KLaFe2O6 [P4/mmm] | PBEsol+DMFT | maximum dynamically screened moment of a d shell in the paramagnetic state 3.709 Bohr magnetons | maximum equal-time d-shell moment 3.878 Bohr magnetons
Y2CuO4 [Cmce], (110) surface, 9.8 Å film | DFT-r2SCAN | mean distance to the closest neighbouring atom 2.017 Å | slab thickness d between the centres of the outermost atoms 9.086 Å | minimum atomic pair distance r_min 1.799 Å
CuAu-ordered copper indium sulfide [P-4m2] | r²SCANh+SOC | calculated maximum gap around the Fermi energy 1.014 eV | calculated E_LUMO − E_HOMO 1.014 eV [experimental value: CuInS2 (chalcopyrite, I-42d): band gap = 1.53 eV (single crystal, 300 K, spectroscopic ellipsometry)]
La2Ni3PtSi2Ge2 [I2_12_12_1] | DFT (LDA) (remark: doubtful: it includes the strain energy of another functional's geometry) | E_f -0.9 eV/atom
RbTlS2O8 [R32], vanadium substitutional on sulfur, substituted fraction x = 1/8 | DD-RSH-CAM | M_tot per cell 1 Bohr magnetons
BiInS3 [Pnma] | DFT-HSE06 | calculated energy band gap 2.4 eV [experimental value: BiInS3 (Pnma): band gap = 1.3 eV (film, 500 nm, optical absorption)]
BaCa2Ni3Sn3Ge6 [Fmm2] | SevenNet-l3i5 (machine-learned potential) | V/N 21 Å^3/atom
Ba2PtCuSb2 [P-6m2], neutral antimony vacancy defect (next to 3 Cu), 24 atoms per supercell | DFT-r2SCAN | density of states within about 0.4 eV of the Fermi energy 0.299 states/eV per atom
D03 trimanganese silicide | HSEsol | density of states within about 0.4 eV of the Fermi energy 0.300 states/eV per atom | spin polarisation near the Fermi level -94.27 % | highest spin moment of any atom 1.064 Bohr magnetons [experimental value: ordered moment = 1.7 μB (DO3, for Mn, B site, neutron diffraction)]
orthorhombic dicobalt silicide | DFT-r2SCAN | density of states within about 0.4 eV of the Fermi energy 0.676 states/eV per atom | spin polarisation near the Fermi level -30.31 % | highest spin moment of any atom 1.012 Bohr magnetons
ZrBrCl [R3m], sheet, layer number N = 1 | BEEF-vdW (remark: doubtful) | ionisation energy 4.5 eV
CsLiTlBi [R3m], antimony substitutional on bismuth, substituted fraction x = 1/8 | DFT-HSE06 | calculated maximum gap around the Fermi energy 0.706 eV | calculated E_LUMO − E_HOMO 0.706 eV